{"formula": "RuAg₂O₂F₄", "sg": "No. 12", "case": "under biaxial strain of -1% in the (010) plane", "xc": "PET-OMat-S (machine-learned potential)", "remark": "doubtful: it relaxed to a cell whose proportions differ from the given one's by over 8%", "volume [Å³ per atom]": 18.4}
{"formula": "α-UH₂O₄", "xc": "PBEsol+U+SOC", "hole mass (harmonic mean over directions) [m_e]": 1.301}
{"formula": "Lu₃CuO₆", "sg": "No. 2", "case": "[010] axis strained by +3%, remaining dimensions unchanged", "xc": "GGA-PBEsol", "electron effective mass [electron masses]": 1.83}
{"formula": "Fe₂P₂O₇", "sg": "No. 14", "xc": "PBEsol+SOC", "largest spin moment on one atom [μB]": 3.605, "largest orbital moment on one atom, in size [μB]": 0.112}
{"formula": "Ni₂Co₇", "sg": "No. 71", "case": "under biaxial strain of -1% in the (100) plane", "xc": "PBEsol+DMFT", "largest lasting moment of a d shell in the paramagnet [μB]": 0.813, "largest instantaneous moment of a d shell [μB]": 1.617, "mass enhancement of the quasiparticles": 2.108}
{"formula": "Nb4W2CoNi", "sg": "R-3m", "case": "+1% biaxial strain in the (0001) plane", "xc": "MACE-MPA-0 (machine-learned potential)", "volume [Å³ per atom]": 16.0}
{"formula": "Cd₂Zn₂TeS₃", "sg": "No. 8", "xc": "MACE-MPA-0 (machine-learned potential)", "shear modulus (Hill average) [GPa]": 19.11, "Young's modulus (Hill average) [GPa]": 50.98, "Poisson's ratio (Hill average)": 0.334, "longitudinal speed of sound in a polycrystal [km/s]": 4.016, "transverse speed of sound in a polycrystal [km/s]": 2.007, "elastic Debye temperature [K]": 228.2}
{"formula": "TiPdS₂", "sg": "No. 187", "xc": "PBEsol+DMFT", "largest lasting moment of a d shell in the paramagnet [μB]": 0.260, "largest instantaneous moment of a d shell [μB]": 1.516, "mass enhancement of the quasiparticles": 1.259}
{"formula": "NbF₄", "sg": "No. 139", "case": "under biaxial strain of +1% in the (001) plane", "xc": "r2SCAN+D3(BJ)", "lattice constant a [Å]": 4.115, "lattice constant c [Å]": 7.910, "density [g/cm³]": 4.187, "mean distance to the nearest neighbour [Å]": 1.946, "shortest distance from Nb to its first shell of neighbours [Å]": 1.871, "longest distance from Nb to its first shell of neighbours [Å]": 2.058, "measured": "unstrained NbF4 (I4/mmm): a = 4.081, c = 8.162 Å (powder X-ray diffraction); unstrained NbF4 (tetragonal, I4/mmm): density 4.01 g/cm³ (298 K)"}
{"formula": "InAsO4", "sg": "C2221", "xc": "DFT-LDA", "formation energy [eV per atom]": -1.53, "measured": "InAsO4 (phase not stated): formation enthalpy -233.8 kcal/mol (298 K)"}
{"formula": "CrSCl", "sg": "No. 156", "case": "4 GPa", "xc": "SCAN0", "magnetic moment [μB per atom]": 1.00}
{"formula": "NbCu₇", "sg": "No. 225", "case": "+1.6% biaxial (001) strain at constant perpendicular cell length", "xc": "PBEsol+DMFT", "calculated band gap [eV]": 0.00}
{"formula": "NiAu₅", "sg": "No. 10", "xc": "r²SCAN", "density of states within about 0.2 eV of the Fermi level [states/eV per atom]": 0.434}
{"formula": "Cr₄FeAl₅", "sg": "No. 123", "xc": "MACE-MPA-0 (machine-learned potential)", "bulk modulus [GPa]": 109}
{"formula": "Rh₂Au₄In₇Sn", "sg": "No. 6", "xc": "SG4", "calculated band gap [eV]": 0.00}
{"formula": "TaMnIrNi", "sg": "No. 47", "xc": "r²SCAN", "remark": "doubtful", "volume [Å³ per atom]": 13.7}
{"formula": "Hf2TiVO8", "sg": "Imm2", "xc": "r²SCAN", "magnetic moment [μB per atom]": 0.08}
{"formula": "Co₂FeSi", "sg": "No. 225", "xc": "BEEF-vdW", "elastic constant C12 [GPa]": 162.4, "elastic constant C44 [GPa]": 132.4, "largest spin moment on one atom [μB]": 2.819, "Poisson's ratio (Hill average)": 0.300, "longitudinal speed of sound in a polycrystal [km/s]": 6.519, "transverse speed of sound in a polycrystal [km/s]": 3.486, "measured": "ordered moment 2.6 μB (L2_1 full Heusler, for Fe, 300 K, XMCD at L2)"}
{"formula": "CuHgAlSe₃", "sg": "No. 8", "xc": "AM05", "formation energy [eV per atom]": -0.44}
{"formula": "ScInS3", "sg": "Cmc21", "xc": "TASK", "onset of strong absorption (10 per μm) [eV]": 3.423, "reflectance at 589 nm [%]": 18.66, "refractive index at 589 nm": 2.521, "extinction coefficient at 589 nm": 0.000, "refractive index at 193 nm": 1.771, "extinction coefficient at 193 nm": 1.355}
{"formula": "GeSc₂Te₄", "sg": "No. 82", "xc": "PET-MAD-S 1.6 (machine-learned potential)", "formation energy [eV per atom]": -0.78}
{"formula": "Ta2W5", "sg": "C2/m", "case": "+2% biaxial strain in the (001) plane", "xc": "CHGNet 0.3.0 (machine-learned potential)", "energy relative to the unstrained cell [meV/atom]": 6.875, "mean in-plane stress, positive in tension [GPa]": 3.428}
{"formula": "CuAgHgSiS₄", "sg": "No. 82", "xc": "SCAN", "calculated band gap [eV]": 0.63}
{"formula": "LaSbS", "sg": "No. 129", "xc": "PET-MAD-S 1.6 (machine-learned potential)", "formation energy [eV per atom]": -1.85}
{"formula": "YAlB₂O₆", "sg": "No. 148", "xc": "SevenNet-0 (machine-learned potential)", "shear modulus (Hill average) [GPa]": 74.00, "Young's modulus (Hill average) [GPa]": 191.6, "elastic constant C11 [GPa]": 332.0, "elastic constant C12 [GPa]": 116.9, "elastic constant C13 [GPa]": 90.55, "elastic constant C33 [GPa]": 194.8}
{"formula": "Nb2S5", "sg": "C2/m", "xc": "MACE-MPA-0 (machine-learned potential)", "remark": "without LO-TO splitting", "highest zone-center phonon [cm⁻¹]": 443}
{"formula": "NbAlN", "sg": "P4/nmm", "xc": "MACE-MPA-0 (machine-learned potential)", "remark": "doubtful: the cell is unstable against strain in DFT", "shear modulus (Hill average) [GPa]": 64.43, "Young's modulus (Hill average) [GPa]": 175.2, "elastic constant C11 [GPa]": 332.7, "elastic constant C12 [GPa]": 266.8, "elastic constant C13 [GPa]": 154.8, "elastic constant C33 [GPa]": 204.3}
{"formula": "CdZnPbO₄", "sg": "No. 10", "xc": "MACE-MPA-0 (machine-learned potential)", "formation energy [eV per atom]": -1.17}
{"formula": "MgBeMn₂Te₄", "sg": "No. 8", "case": "uniaxial strain ∥ [010]: +1.5%", "xc": "GGA-PBEsol", "magnetic moment [μB per atom]": 0.00}
{"formula": "PuPd", "sg": "No. 62", "xc": "PBEsol+SOC", "magnetic moment [μB per atom]": 2.53}
{"formula": "MnSb", "sg": "No. 63", "xc": "HSEsol", "largest spin moment on one atom [μB]": 3.825, "measured": "MnSb (P63/mmc): ordered moment 3.3 μB (powder, for Mn, 293 K, form factor extrapolated to H = 0, neutron diffraction)"}
{"formula": "La2Zr2O7", "sg": "Fd-3m", "xc": "SCAN", "calculated smallest direct gap [eV]": 4.561}